Calculated properties

Crystal, Space group, System, measured, Method, Remark, Result
Sc2Co3Be, R-3m, -, -, r2SCAN, -, largest atom-resolved magnetic moment 1.56 Bohr magnetons; spontaneous magnetization 0.51 T; abs(P(E_F)) 9 %; energetic preference for ferromagnetism over the lowest-lying alternative ordering 20 meV per magnetic atom
chalcopyrite zinc tin arsenide, -, -, "band gap = 0.75 eV, density = 5.53 g/cm³ (298 K, pycnometry)", HSE06+D3, -, computed E_g^dir 0.91 eV; volumetric mass density 5.68 g cm⁻³; energy relative to the most stable decomposition products -68 meV atom⁻¹
triclinic ZrCaGeO5, P-1, -, -, HSE06, -, computed E_g^dir 5.71 eV; computed band gap with SOC 5.70 eV
orthorhombic BeCdTe2, Pna21, -, -, r2SCAN+rVV10, -, ΔH_f -0.5 eV atom⁻¹
orthorhombic Sc4PdO8, Cmmm, (101) slab, -, r2SCAN+U+rVV10, -, γ_surf 0.5 J/m2
cubic Ni3Zr3C, Fd-3m, -, -, r2SCAN, -, volumetric mass density 7.54 g cm⁻³; energy relative to the most stable decomposition products 97 meV atom⁻¹; E_coh 6.04 eV atom⁻¹; electronic density of states at the Fermi level N(E_F) 0.75 per eV per atom
tetragonal Cu3AsTe4, I-42m, -, -, r2SCAN+rVV10, -, elongation ratio of the Wulff shape 1.02; Wulff shape flatness 1; Wulff area ratio A_{hkl}/A_total for the dominant form 45 %; Wulff-shape surface energy Σγ_hkl A_hkl/ΣA_hkl 0.451 J/m2; formation energy ΔE_f for a 5 nm crystallite 0.051 eV atom⁻¹; sphericity of the Wulff shape 0.95
AlTeI, P21/c, (101) surface, -, r2SCAN+rVV10, -, γ_surf 0.2 J/m2
tetragonal SnIn2ZnSb4, I-42m, -, -, HSE06+D3, -, computed band gap 0.6 eV
rhombohedral InScF6, R-3, (11-26) slab, -, r2SCAN, -, γ_surf 0.8 J/m2
hexagonal Ni2ZrGdAs2, P63/mmc, -, -, r2SCAN, the magnetic order is undecided, magnetic moment per atom 0.0 μB/atom
tetragonal Al8Fe4Dy, I4/mmm, (111) slab, -, r2SCAN, -, γ_surf 1.8 J/m2
cristobalite-type germanium oxide, P41212, -, "GeO2 (rutile, P42/mnm): band gap = 4.68 eV (10 K, optical absorption)", HSE06, -, computed band gap 5.5 eV
SmCuAl3, I4mm, -, -, r2SCAN, -, shear modulus G 58 GPa; Young's modulus E 144 GPa
Sb4As2Se3, P-3m1, -, -, r2SCAN+rVV10, -, ΔH_f -0.1 eV atom⁻¹
MnTa2Te6, C2/m, -, -, r2SCAN+rVV10, the magnetic order is undecided, magnetic moment per atom 0.0 μB/atom
trigonal SnGaSrH, P3m1, (01-11) slab, -, r2SCAN+rVV10, may be polar, γ_surf 0.9 J/m2
orthorhombic V10Ge3Si3, Fmm2, -, -, r2SCAN, -, incompressibility 156 GPa
hexagonal PdLiSb, P63/mmc, -, -, r2SCAN, -, incompressibility 85 GPa
rhombohedral bismuth(III) telluride, -, -, band gap = 0.13 eV (trigonal), G0W0@r2SCAN, -, computed G₀W₀ quasiparticle band gap 0.89 eV
trigonal AgScPo2, P-3m1, -, -, r2SCAN+rVV10, -, volumetric mass density 8.40 g cm⁻³; energy relative to the most stable decomposition products 34 meV atom⁻¹; E_coh 3.72 eV atom⁻¹
hexagonal MoBa3N3, P63/m, (11-22) slab, -, r2SCAN, -, γ_surf 0.7 J/m2
orthorhombic Hf4NaN5, Immm, (105) slab, -, r2SCAN, -, workfunction 2.0 eV
CaGe2, P63mc, -, -, r2SCAN, -, volume 23 Å³ per atom
hexagonal Ta4SiC2, P63/mmc, (10-11) slab, -, r2SCAN, -, workfunction 4.0 eV
bcc gold, -, -, Au (Fm-3m): volume = 16.96 Å³/atom (diffraction), r2SCAN, -, volume 18 Å³ per atom
monoclinic GaFeLa2O6, P21/c, -, -, r2SCAN+U, -, volumetric mass density 6.89 g cm⁻³; energy relative to the most stable decomposition products 4 meV atom⁻¹
SmBi2O4Br, P4/mmm, -, -, r2SCAN+D4, -, ΔH_f -2.2 eV atom⁻¹
cubic Mn3Mo3C, Fd-3m, -, -, r2SCAN, -, volumetric mass density 8.52 g cm⁻³; energy relative to the most stable decomposition products 11 meV atom⁻¹; E_coh 4.93 eV atom⁻¹; electronic density of states at the Fermi level N(E_F) 0.52 per eV per atom
monoclinic GaIn7Se20, Cm, (001) slab, -, r2SCAN+rVV10, -, γ_surf 0.2 J/m2
Ta63ReN64, I4/mmm, -, -, r2SCAN, -, volumetric mass density 15.09 g cm⁻³; energy relative to the most stable decomposition products 380 meV atom⁻¹; E_coh 7.33 eV atom⁻¹; electronic density of states at the Fermi level N(E_F) 0.30 per eV per atom
monoclinic Sr2SiS4, P21, -, -, r2SCAN+rVV10, -, shear modulus G 20 GPa; Young's modulus E 52 GPa